First-principles data

Mg<sub>2</sub>B<sub>2</sub>O<sub>5</sub> [P-1] was studied in HSE, where its calculated bandgap equals 7.17 eV.
Within r²SCAN+rVV10, Ba<sub>8</sub>Y<sub>3</sub>BiSb<sub>4</sub>O<sub>24</sub> [Pm-3m] is found to have a calculated bandgap of 3.61 eV.
BaCrO<sub>4</sub> [Pnma] was studied in HSE, where its calculated bandgap equals 4.39 eV. Experiment gives it a band gap of 2.63 eV.
SrSnGeO<sub>5</sub> [P-1] was studied in r²SCAN, where its calculated bandgap equals 3.21 eV.
SrGe(PO4)2 [C2/c] was studied in an optimally tuned hybrid with spin-orbit coupling, where its calculated bandgap equals 8.49 eV.
InGa3O6 [P-1] (start: r²SCAN) was studied in GW (G₀W₀@r²SCAN), where its calculated bandgap equals 4.37 eV. In experiments on In0.5Ga1.5O3 (alloy, monoclinic beta-Ga2O3 type (dominant), C2/m), the band gap is 4.55 eV (film).
Within HSE, MgCd<sub>3</sub>S<sub>4</sub> [Pmn2<sub>1</sub>] is found to have a calculated bandgap of 2.74 eV.
Within GGA-PBEsol, TaNb<sub>2</sub>W<sub>2</sub> [Cmcm] is found to have a calculated bandgap of 0.00 eV.
NaHgPO4 [Cmcm] was studied in HSE, where its calculated bandgap equals 3.32 eV.
Ca<sub>2</sub>AuGa<sub>5</sub> [Cmcm] was studied in r²SCAN, where its calculated bandgap equals 0.00 eV.
Within HSE, Ra2HoAsO6 [Fm-3m] (remark: 4f levels left out) is found to have a calculated bandgap of 4.82 eV.
Within HSE, MgAl<sub>2</sub>Te<sub>4</sub> [I-4] is found to have a calculated bandgap of 2.94 eV.
AgBSe<sub>2</sub> [I-42d] was studied in r²SCANh, where its calculated bandgap equals 2.69 eV.
Within r²SCAN+rVV10, Y2C2Te [C2/c] is found to have a calculated bandgap of 0.00 eV.
Au4Sn [C2/m] was studied in r²SCAN+rVV10, where its calculated bandgap equals 0.00 eV.
Ag8Cd16Al7SbS32 [I-42m] was studied in r²SCANh, where its calculated bandgap equals 1.61 eV.
Within G0W0 with spin-orbit coupling, CsZnP [P6<sub>3</sub>/mmc] is found to have a calculated bandgap of 1.34 eV.
Li<sub>3</sub>ScO<sub>3</sub> [R-3] was studied in HSE, where its calculated bandgap equals 6.49 eV.
Within HSE, Mg<sub>2</sub>Mn<sub>3</sub>O<sub>8</sub> [C2/m] is found to have a calculated bandgap of 3.78 eV.
Within r²SCAN+rVV10, Hf<sub>2</sub>NbTe<sub>2</sub> [I4/mmm] is found to have a calculated bandgap of 0.00 eV.
tetragonal In<sub>2</sub>S<sub>3</sub> was studied in DD-RSH-CAM with spin-orbit coupling, where its calculated bandgap equals 2.25 eV. As measured, it has a band gap of 2.0 eV (β).
Li<sub>2</sub>Mn<sub>3</sub>Si<sub>3</sub>O<sub>10</sub> [C2/c] was studied in r²SCANh, where its calculated bandgap equals 3.88 eV.
NdIr<sub>3</sub>Si<sub>2</sub> [Imma] was studied in r²SCAN (remark: 4f levels left out), where its calculated bandgap equals 0.00 eV.
Within HSE, La15YSi24O72 [P1] is found to have a calculated bandgap of 6.12 eV.
Within HSE, tetragonal YPO<sub>4</sub> is found to have a calculated bandgap of 7.87 eV. Measurements on YPO4 (I41/amd) find an optical gap of 8.55 eV (powder, 7 K, exciton peak in VUV luminescence excitation spectrum).
Hf<sub>3</sub>Al<sub>2</sub> [P4<sub>2</sub>/mnm] was studied in r²SCAN+rVV10, where its calculated bandgap equals 0.00 eV.
Within r²SCAN+rVV10, Y<sub>6</sub>Al<sub>2</sub>N [Fm-3m] is found to have a calculated bandgap of 0.00 eV.
MgHg<sub>2</sub>Te<sub>3</sub> [Cc] was studied in r²SCANh, where its calculated bandgap equals 1.11 eV.
Cu<sub>8</sub>Sn<sub>3</sub>MoS<sub>12</sub> [P1] was studied in B3LYP, where its calculated bandgap equals 1.32 eV.
ZnInSbSe [R3m] was studied in HSE, where its calculated bandgap equals 0.19 eV.
Within DD-RSH-CAM with spin-orbit coupling, RbHf<sub>2</sub>(AsO<sub>4</sub>)<sub>3</sub> [R-3c] is found to have a calculated bandgap of 8.87 eV.
RbLiMoO4 [Cc] was studied in HSE, where its calculated bandgap equals 6.14 eV.